DFT results

* HgAl$_{2}$Se$_{4}$ in C2, monoclinic, Sn atom occupying an Al lattice site ($\mathrm{Sn_{Al}}$) (site 2 of 2), doped with 10% tin and biaxially strained by +3% in the (110) plane: GGA-PBEsol (remark: doubtful: the moment doesn't fit the electron count, so bands are partly filled on this k-mesh) theoretical largest E$_{g}$ near the Fermi energy 0.846 eV, theoretical ε(lowest unoccupied) − ε(highest occupied) 0.000 eV
* ordered W$_{0.5}$Mo$_{0.5}$B$_{2}$ in P$\bar{3}$m1, trigonal: GGA-PBE density of states within about 0.4 eV of the Fermi energy 0.282 states/eV per atom
* ZrSnS$_{2}$Se$_{2}$ in P3m1, trigonal: HSE theoretical largest E$_{g}$ near the Fermi energy 1.272 eV, theoretical ε(lowest unoccupied) − ε(highest occupied) 1.272 eV
* Hf$_{2}$ZrSe$_{3}$Te$_{3}$ in Cm, monoclinic: PBE+D3(BJ) formation enthalpy -1.1 eV/atom
* Hf$_{3}$SnSe$_{2}$S$_{6}$, neutral antisite Se on the S sublattice ($\mathrm{Se_{S}}$) (next to 2 Hf and 1 Sn) in a sheet, 36-atom simulation cell, with respect to the elemental phases: PET-OMat-S (machine-learned potential) defect formation enthalpy ΔH$_{f}$ 0.2 eV
* 1T-titanium diselenide, ultrathin sheet, layer count 3: GGA-PBE vacuum work function 5.3 eV
* orthorhombic perovskite strontium stannate (001) in Pnma, orthorhombic, t$_{film}$ = 8.7 Å: SevenNet-l3i5 (machine-learned potential) surface formation energy 1.1 J/m2
* NaScO$_{2}$ in R$\bar{3}$m, rhombohedral, (0001) biaxial strain, ε$_{∥}$ = +4.5%: HSE theoretical largest E$_{g}$ near the Fermi energy 5.771 eV, theoretical ε(lowest unoccupied) − ε(highest occupied) 5.771 eV
* HfOS (hafnium oxysulfide) in P2$_{1}$3, cubic: GGA-PBEsol cell length a 5.653 angstrom, mass density 8.330 g/cc, average nearest-neighbor distance 2.236 angstrom, minimum interatomic distance 2.067 angstrom; vs experiment: a = 5.682 Å (single crystal, X-ray diffraction)
* monoclinic hafnium oxide in P2$_{1}$/c, monoclinic, Cu atom occupying a Hf lattice site ($\mathrm{Cu_{Hf}}$), doped with 12.5% copper: PBEsol+U total spin moment per cell 1.05 μ_B, largest local spin magnetic moment μ$_{spin}$ 0.452 μ_B
* TaC (tantalum carbide) in I4/mmm, tetragonal, neutral O interstitial defect ($\mathrm{O_{i}}$), 32-atom simulation cell, -1.6% equibiaxial strain parallel to (001): GGA-PBE maximum host-atom displacement Δr$_{max}$ 0.340 angstrom
* ScInGa$_{2}$O$_{6}$ (10$\bar{1}$0) in P$\bar{3}$m1, trigonal, t$_{film}$ = 11.5 Å: GGA-PBE (remark: doubtful: it includes the strain energy of another functional's geometry) surface formation energy 0.8 J/m2
* CuO (cupric oxide) in P4$_{2}$/mmc, tetragonal, Cl atom occupying an O lattice site ($\mathrm{Cl_{O}}$), 1/16 substitution: PBE+U density of states within about 0.4 eV of the Fermi energy 0.517 states/eV per atom
* CoNiSi in F$\bar{4}$3m, cubic, neutral Ni-site vacancy ($\mathrm{V_{Ni}}$), 24-atom simulation cell, with respect to the elemental phases: PET-OMat-S (machine-learned potential) defect formation enthalpy ΔH$_{f}$ -0.7 eV
* α-germanium telluride, neutral antisite Ge on the Te sublattice ($\mathrm{Ge_{Te}}$), 32-atom supercell at -1.6% equibiaxial strain parallel to (0001), Te-rich growth conditions: PW91 (remark: doubtful: it includes the strain energy of another functional's geometry) defect formation enthalpy ΔH$_{f}$ 1.0 eV
* orthorhombic germanium monosulfide, ultrathin sheet, layer count 4: rev-vdW-DF2 theoretical lowest direct bandgap 1.284 eV; vs experiment: bulk GeS (Pnma): smallest direct gap = 1.7 eV (single crystal, 20 K, photoreflectance)
* Cu2InAlO4 in P2/m, neutral Cu vacancy (site 1 of 2), 32-atom cell: GGA-PBEsol average outward displacement of the defect's nearest neighbors 0.016 angstrom, maximum host-atom displacement Δr$_{max}$ 0.236 angstrom
* MoSeTe in C2/m: PBE+D3(BJ) theoretical lowest direct bandgap 0.937 eV
* InAs (indium arsenide) in I$\bar{4}$m2, tetragonal, S atom occupying an As lattice site ($\mathrm{S_{As}}$), doped at 1 in 16, biaxially strained by -3% in the (001) plane: GGA-PBE theoretical ε(lowest unoccupied) − ε(highest occupied) 0.000 eV
* InGa$_{5}$P$_{2}$As$_{4}$ in P3m1, trigonal, Ge atom occupying a Ga lattice site ($\mathrm{Ge_{Ga}}$) (site 5 of 5), 1/15 substitution: GGA-PBEsol cell length a 3.993 angstrom, cell length c 19.82 angstrom, avg. dopant–NN distance (4 neighbors) 2.497 angstrom, relative change in volume per atom 0.730 %
* Y$_{2}$Sc$_{2}$AlInN$_{6}$ in P2/m, monoclinic: GGA-PBEsol (remark: doubtful: the cell and its end members may not have kept one structure) E$_{mix}$ (ref. YScInN$_{3}$ and YScAlN$_{3}$, both P2/m) 52.22 meV atom⁻¹
* ordered Sn$_{0.1}$Si$_{0.4}$Ge$_{0.5}$ in Cm, monoclinic, Sb atom occupying a Si lattice site ($\mathrm{Sb_{Si}}$) (site 1 of 4), 1/12 substitution: GGA-PBEsol theoretical largest E$_{g}$ near the Fermi energy 0.260 eV, theoretical ε(lowest unoccupied) − ε(highest occupied) 0.000 eV
* Ta2Nb2SSe7 in Cm, sheet, 2 layers: PBE+D3(BJ) average nearest-neighbor distance 2.550 angstrom, thickness d from the bottommost to the topmost atom 9.714 angstrom, mean interlayer d-spacing 6.319 angstrom
* HfNbW2C3 in R3m, #160, Mo-on-Nb substitution (Mo_Nb), 1/4 substitution: optB88-vdW (remark: doubtful: it includes the strain energy of another functional's geometry) substitution energy 0.6 eV
* VWSi4 in C2/m: optB86b-vdW density of states within about 0.2 eV of the Fermi energy 0.338 states/eV per atom
* GeBi$_{2}$Te$_{4}$ in R$\bar{3}$m, rhombohedral: DFT-LDA volume 31 Å³/atom; vs experiment: volume = 29.61 Å³/atom (diffraction)
* Nb2WMo2 in C2/m: PET-MAD-S 1.6 (machine-learned potential) bulk modulus B$_{0}$ 163 GPa
* Pb$_{2}$TiVO$_{6}$ in P4/mmm, tetragonal: LAK density of states within about 0.4 eV of the Fermi energy 0.267 states/eV per atom
* TiSSe, ultrathin sheet: GGA-PBE (remark: doubtful) vacuum work function 5.4 eV
* In$_{3}$Al$_{2}$As$_{4}$Sb (11$\bar{2}$0) in R3m, rhombohedral, t$_{film}$ = 4.3 Å: GGA-PBE average nearest-neighbor distance 2.539 angstrom, vertical distance between the film's topmost and bottommost nuclei 3.278 angstrom, minimum interatomic distance 2.426 angstrom
* delta-Pd$_{2}$Al$_{3}$, Au atom occupying a Pd lattice site ($\mathrm{Au_{Pd}}$), 1/12 substitution: MS2 density of states within about 0.4 eV of the Fermi energy 0.235 states/eV per atom
* TiRu$_{2}$NbO$_{8}$ in Cmmm, orthorhombic, neutral O-site vacancy ($\mathrm{V_{O}}$) (next to 1 Nb, 1 Ru and 1 Ti), simulation box of 24 atoms: r²SCAN density of states within about 0.4 eV of the Fermi energy 0.329 states/eV per atom, spin polarization near E$_{F}$ -70.66 %, total spin moment per cell 5.998 μ_B